formula; space group; expt.; functional; result
Sr3AlSbO7; I4mm, no. 107; -; DFT (r2SCAN); "K/G 1.57; P-wave velocity V_P 6.38 km/s; shear-wave speed c_s 3.74 km/s; Debye sound velocity v_D 4.15 km/s; Debye temperature (Θ_D) 524 K; κ_min 1.4 W/(m K)"
Sc-Zr-Ni-Zn compound ScZrNiZn; F-43m, no. 216; -; DFT (r2SCAN); "second-order elastic constant C11 158 GPa; second-order elastic constant C12 89.0 GPa; second-order elastic constant C44 46.0 GPa"
potassium manganese selenide K2Mn3Se4; Ibam, no. 72; -; r2SCAN+rVV10; "electric field gradient V_zz at K 0.38 ×10²¹ V/m²; K quadrupolar asymmetry parameter η_Q 0.15; K quadrupolar coupling constant C_Q (absolute value) 0.551 MHz; max. NQR freq. (K) 0.276 MHz; electric field gradient V_zz at Se -6.37 ×10²¹ V/m²; Se quadrupolar asymmetry parameter η_Q 0.15"
Ni-Rh-Cu compound Ni4Rh3Cu; I4/mmm, no. 139; -; DFT (r2SCAN); "distance between the nearest nickel and copper atoms 2.56 Å; distance between the nearest nickel and rhodium atoms 2.56 Å"
montroydite (HgO); Pnma, no. 62; volume = 16.07 Å³/atom (diffraction); r2SCAN+rVV10; volume 16.0 Å³/atom
KW2O2Br6; Immm, no. 71; -; r2SCAN+U+rVV10; formation enthalpy -1.25 eV per atom
Ba3SrPu2O9; C2/m; -; DFT (r2SCAN); "effective density of states in the valence band at 300 K 1.8e+20 cm⁻³; separation of the two highest valence bands in the VBM spin channel 0.03 eV; energy offset to the valence-band maximum of the other spin channel 1.09 eV"
calcium nickel boride CaNi12B6; R-3m, no. 166; -; DFT (r2SCAN); "interband contribution to ε_2 at 0.5 eV 81; interband contribution to ε_2 at 0.75 eV 51; interband contribution to ε_2 at 1 eV 46; interband contribution to ε_2 at 1.25 eV 27; interband contribution to ε_2 at 1.5 eV 25; interband contribution to ε_2 at 2 eV 18"
Nb3TeBr3Cl4; P3m1, no. 156; -; r2SCAN+rVV10; "average Bader volume of Nb 14.0 Å^3; average Bader volume of Te 33.9 Å^3; average Bader volume of Br 31.9 Å^3; average Bader volume of Cl 27.9 Å^3"
potassium cerium palladium selenide KCePdSe3; P21/m, no. 11; -; r2SCAN+rVV10; "average Bader volume of K 21.1 Å^3; average Bader volume of Ce 19.5 Å^3; average Bader volume of Pd 19.6 Å^3; average Bader volume of Se 34.5 Å^3"
Ta7Fe6B8; P6/m; -; DFT (r2SCAN); "orbital-resolved DOS at E_F for Ta 5d (eV⁻¹ per Ta atom) 0.28; orbital-resolved DOS at E_F for Fe 3d (eV⁻¹ per Fe atom) 0.41; orbital-resolved DOS at E_F for B 2p (eV⁻¹ per B atom) 0.062"
indium antimonide In5Sb; P-62m, no. 189; -; DFT (r2SCAN); calculated SOC-corrected band gap 0.00 eV